First-principles data

formula; space group; case; expt.; functional; remark; ionisation energy [eV]
Si₃H; -; 2D sheet; -; DFT-r2SCAN; -; 4.96
BAs; P6₃/mmc; 2D sheet, N = 3 layers; -; rev-vdW-DF2; -; 5.13
ordered Hf₀.₅Zr₀.₅O₂(1 0 0); Pmmn; 7.2 Å thick film; -; HSE06@PBE; -; 7.17
brookite TiO₂(0 1 0); Pbca; 9.2 Å thick film; TiO2 (phase not stated): ionisation energy 7.3 eV; DFT (LDA); -; 8.20
BP; P6̄m2; 2D sheet, N = 3 layers; -; DFT (LDA); -; 5.48
chalcopyrite InAgSe₂(1 1 0); -; 4.4 Å thick film; -; DFT-HSE06; -; 6.52
HfZrS4; C2/m; sheet, 1 layer; -; PBE+D3(BJ); -; 6.37
Bi₂Se₂Te; -; 2D sheet; -; DFT-HSE06; -; 6.41
2H-InCuO₂(112̄0); -; 8.3 Å thick film; -; DFT-PBEsol; -; 4.62
Al₄GaP₄As(112̄0); R3m; 3.9 Å thick film; -; DFT-r2SCAN; -; 6.15
BiSbSTe₂; -; 2D sheet; -; DFT-PBE; doubtful; 4.87
Cd3SeS2; Imm2; (100) surface, 10.4 Å film; -; optB86b-vdW; -; 5.97
PbSnSeTe(1 0 0); P4/nmm; 8.8 Å thick film; -; DFT (LDA); -; 4.55
BiIn₂Ag₃O₆(0 1 0); C2/m; 10.2 Å thick film; -; PBEsol+D3(BJ); -; 5.04
antifluorite K₂S(1 1 1); -; 8.6 Å thick film; -; HSEsol; -; 3.90
Si-XII(101̄0); -; 6.1 Å slab, dangling bonds saturated with H; -; DFT-HSE06; -; 5.46
TiHgO₂Cl₂; -; 2D sheet; -; DFT (LDA); doubtful; 7.87
stishovite (SiO₂); P4₂/mnm; (0 0 1) slab, 8.1 Å thick film; SiO2 (amorphous): ionisation energy 9.4 eV; DFT-PBE; -; 6.81
MgSnAs2; R3m; (11-20) surface, 4.3 Å film; -; DFT-PBEsol; -; 5.42
TiSiC₂(112̄0); P3m1; 4.9 Å thick film; -; DFT-PBE; -; 4.06
Zn₂CdSSe₂(112̄0); P3m1; 6.0 Å thick film; -; DFT-PBEsol; -; 5.74
AlBN₂(0 1 0); Cm; 5.3 Å thick film; -; HSE06@PBE; -; 5.87
InCuNa₂P₂(0 0 1); P4̄m2; 14.2 Å thick film; -; DFT-HSE06; -; 2.56
CdHgBr4; C2/m; sheet, 2 layers; -; PBEsol+D3; -; 6.97
AgCuIn2S4; I-4; (100) surface, 8.4 Å film; -; PBE+D3(BJ); -; 4.94
rocksalt RbF(0 0 1); Fm3̄m; 16.8 Å thick film; -; WC; -; 5.73
LuLaO₃(112̄0); P3m1; 5.6 Å thick film; -; HSE06@PBE; -; 5.41
MgSiO3; -; (100) film, about 10 Å thick (on the ordered crystal's own axes), with Ti for the outermost Si; -; vdW-DF2; -; 7.03
ordered VCl₁.₅Br₁.₅; -; S dopant on a Cl site in a sheet, with 8.33% sulfur; -; DFT-r2SCAN; doubtful: the cells may differ in a second way, such as a distortion that only some of them made, so their differences needn't come from the stated change; 6.51
CdTl₂GeTe₄(1 0 0); I4̄2m; 4.2 Å thick film; -; DFT-PBEsol; -; 5.06
Ta3N5; Cmcm; (001) surface, 10.2 Å film; Ta3N5 (orthorhombic, Cmcm): ionisation energy 6.2 eV (nanostructure, UPS); RPBE; -; 4.53
argutite (GeO₂); -; (1 1 0) slab, 6.3 Å thick film; -; DFT-PBE; -; 8.03